formula & space group & functional & volume [Å³/atom] & measured \\
\hline
silver metavanadate (AgVO3) & No. 67 & DFT-PBE & 22.4 & AgVO3 (C2/c): volume 14.08 Å³/atom (diffraction) \\
ε-iron oxyhydroxide & No. 31 & DFT-HSE06 & 8.3 & volume 8.19 Å³/atom (diffraction) \\
Bi2MgSr2 & No. 36 & r2SCAN+rVV10 & 35.2 & - \\
LiRbS & No. 129 & DFT-PBE & 24.1 & volume 23.67 Å³/atom (diffraction) \\
Fe2Os & P-3m1 & DFT-r2SCAN & 12.7 & - \\
AlSi2P5 & No. 4 & DFT-r2SCAN & 16.9 & - \\
HgTl2F4 & No. 65 & r2SCAN+rVV10 & 22.5 & - \\
BePd2Mn & No. 123 & DFT-r2SCAN & 12.9 & - \\
Ag3GdLi6 & No. 12 & DFT-r2SCAN & 18.8 & - \\
Li2SrCa2 & I4/mmm & DFT-r2SCAN & 37.4 & - \\
Cd3K2CsP3 & No. 193 & DFT-r2SCAN & 29.8 & - \\
SrBiO3 & R-3 & r2SCAN+U & 15.7 & SrBiO3 (P21/c): volume 15.38 Å³/atom (diffraction) \\